When Fe5Co3 in Im-3m (-1.5% biaxial strain in the (111) plane) is calculated with GGA-PBEsol, the V/N is 11 Å^3/atom.
Experimentally, ZnSnP2 (I-42d) has a band gap of 1.45 eV (298 K). When chalcopyrite ZnSnP2 is calculated with r²SCAN, the calculated smallest direct gap is 1.268 eV.
In experiments on PdSe2 (Pbca), the highest zone-centre phonon is 271.5 cm⁻¹ (orthorhombic puckered pentagonal layered, 300 K, Raman). We ran rVV10 on orthorhombic PdSe2 in No. 61 (remark: without LO-TO splitting) and found that its highest phonon wavenumber at q = 0 (without LO–TO splitting) is 202 cm⁻¹.
When LiNa2CuTe2 (lithium sodium copper telluride) in No. 187 is calculated with GGA-PBEsol, the density ρ is 4.333 g/cm^3, the average nearest-neighbour interatomic distance is 2.821 Å, the unit-cell edge length a is 4.476 Å, the unit-cell parameter c is 8.211 Å and the mean distance d_avg of the 3 nearest atoms from the Te site is 2.584 Å.
When HfWMo2N4 in P2/m (at 4 GPa) is calculated with GGA-PBE, the unit-cell edge length a is 4.974 Å, the lattice constant b is 2.909 Å, the unit-cell parameter c is 5.762 Å, the density ρ is 12.16 g/cm^3, the average nearest-neighbour interatomic distance is 2.189 Å and the shortest N nearest-neighbour distance is 2.173 Å.
When a 2D form of HfZrVSe6 (hafnium zirconium vanadium selenide) (+2% biaxial strain in its plane) is calculated with GGA-PBEsol (remark: doubtful), the distance between the outermost atomic planes is 10.44 Å and the maximum first-shell bond length around selenium is 2.988 Å.
We ran GGA-PBE on a 2D form of Bi2SbAsSe3Te3 (remark: doubtful) and found that its electron affinity is 4.7 eV.
We ran PET-OMAD-S (machine-learned potential) on ordered Cd0.5Zn0.5O in No. 156 (-2.25% biaxial strain in the (0001) plane) and found that its V/N is 14 Å^3/atom.
When Mg7S5Se2 in No. 119 is calculated with SCAN (remark: doubtful: it includes the strain energy of another functional's geometry), the E_f is -1.6 eV atom⁻¹.
When cubic CsPbCl3 in No. 221 (+1.6% biaxial strain in the (001) plane) is calculated with SevenNet-0 (machine-learned potential), the strain energy E_s is 3.212 meV/atom and the average of the two in-plane principal stresses (tension taken as positive) is 0.817 GPa.
We ran GGA-PBEsol on SnPbGe2 (tin lead germanide) in No. 115 and found that its lowest optical phonon frequency at Γ (imaginary shown as negative) is 31.97 cm⁻¹.
When Ta2Nb2WSi5 (tantalum niobium tungsten silicide) in No. 166 is calculated with GGA-PBEsol, the E_f is 0.0 eV atom⁻¹.
We ran r²SCAN on intermetallic AuAg2CuIn in No. 160 (at 6 GPa) (remark: doubtful) and found that its electronic DOS in a window of about ±0.2 eV centered on the Fermi energy is 0.246 states/eV per atom.
We ran GGA-PBE on Sc4InAlN6 (scandium indium aluminum nitride) in No. 12 (-1% uniaxial strain along [001]) and found that its lowest optical phonon frequency at Γ (imaginary shown as negative) is 123.2 cm⁻¹.
When Zr2InC MAX phase (+2% biaxial strain in the (0001) plane) is calculated with LDA, the strain energy E_s is 11.91 meV/atom and the average of the two in-plane principal stresses (tension taken as positive) is 5.782 GPa.
When TiSeN2S in No. 119 (on the lattice of ZrSeN2S) is calculated with GGA-PBE, the electronic DOS in a window of about ±0.2 eV centered on the Fermi energy is 0.717 states/eV per atom.
When a 2D form of FeBi2Se4 (iron bismuth selenide) is calculated with LDA, the spin polarization around the Fermi energy is -59.08 % and the largest local spin magnetic moment μ_spin is 3.126 μB.
We ran PET-MAD-S 1.6+D3(BJ) (machine-learned potential) on ordered Cd0.5Hg0.5Se0.25Te0.75 in No. 160 (+1.5% biaxial strain in the (0001) plane) and found that its V/N is 34 Å^3/atom.
In experiments on Ni (Fm-3m), the C11 is 246.5 GPa (single crystal, 293 K, adiabatic). When Ni in No. 225 is calculated with GGA-PBE (remark: doubtful), the c11 is 274.9 GPa.
When Co3Cu3Cd2N2 in P-4m2 (+2.4% biaxial strain in the (001) plane) is calculated with GGA-PBE, the unit-cell edge length a is 3.991 Å, the unit-cell parameter c is 7.684 Å, the density ρ is 8.414 g/cm^3, the average nearest-neighbour interatomic distance is 2.110 Å, the shortest Co nearest-neighbour distance is 1.871 Å and the maximum first-shell bond length around cobalt is 1.996 Å.
We ran PET-OMat-S (machine-learned potential) on rock-salt TiC (+3% biaxial strain in the (111) plane) and found that its lowest optical phonon frequency at Γ (imaginary shown as negative) is 422.8 cm⁻¹.
We ran PET-OMAD-S+D3(BJ) (machine-learned potential) on ordered Ga0.5Al0.5N in No. 115 and found that its V/N is 11 Å^3/atom.
Experiment gives NbAs (tetragonal, I41md) a density of 7.93 g/cm³. We ran GGA-PBE on NbAs (niobium arsenide) in No. 187 and found that its density ρ is 7.865 g/cm^3, its average nearest-neighbour interatomic distance is 2.637 Å, its unit-cell edge length a is 3.425 Å, its unit-cell parameter c is 3.488 Å and its mean distance d_avg of the 6 nearest atoms from the As site is 2.637 Å.
When BiAsO4 (phase not stated) is measured, the formation enthalpy is -1.3736 eV/atom (298.15 K). We ran r²SCAN on scheelite-type BiAsO4 (remark: doubtful: it includes the strain energy of another functional's geometry) and found that its E_f is -1.5 eV atom⁻¹.
When ordered Zr2AlSb0.5P0.5 in No. 6 (-1.5% biaxial strain in the (001) plane) is calculated with GGA-PBEsol, the maximum first-shell bond length around phosphorus is 2.932 Å and the strain along the (001) plane normal is 1.775 %.
When ordered Hf0.25Ti0.75N in No. 65 is calculated with vdW-DF-C09, the E_f is -2.2 eV atom⁻¹.
We ran r²SCAN on ordered Sn0.5Ge0.5Se0.25Te0.75 in No. 8 (+1.5% uniaxial strain along [001], other dimensions held) (remark: doubtful) and found that its conduction-band effective mass is 0.18 mₑ.
When Ag2CoSnS4 (silver cobalt tin sulfide) in No. 42 is calculated with GGA-PBEsol, the electronic DOS in a window of about ±0.4 eV centered on the Fermi energy is 0.450 states/eV per atom and the largest local spin magnetic moment μ_spin is 1.851 μB.
Measurements on unstrained ZnGeN2 (Pna21) find a band gap of 3.2 eV. We ran HSE03 on ZnGeN2 in No. 156 (on the lattice of ZnSiN2) and found that its calculated smallest direct gap is 0.691 eV.
When ordered Si0.125Ge0.875 in No. 25 (+1% biaxial strain in the (001) plane) is calculated with GGA-PBE, the unit-cell edge length a is 4.079 Å, the lattice constant b is 13.44 Å, the unit-cell parameter c is 6.960 Å, the density ρ is 4.670 g/cm^3, the average nearest-neighbour interatomic distance is 2.473 Å and the shortest Si nearest-neighbour distance is 2.418 Å.
We ran GGA-PBEsol on Fe2Pt3Ni3 in P4mm and found that its unit-cell edge length a is 3.742 Å, its unit-cell parameter c is 7.187 Å, its density ρ is 14.41 g/cm^3 and its average nearest-neighbour interatomic distance is 2.520 Å.
When Li2ZnTiH8 (lithium zinc titanium hydride) in No. 2 is calculated with GGA-PBEsol, the m_h* (harmonic average over directions) is 1.244 mₑ.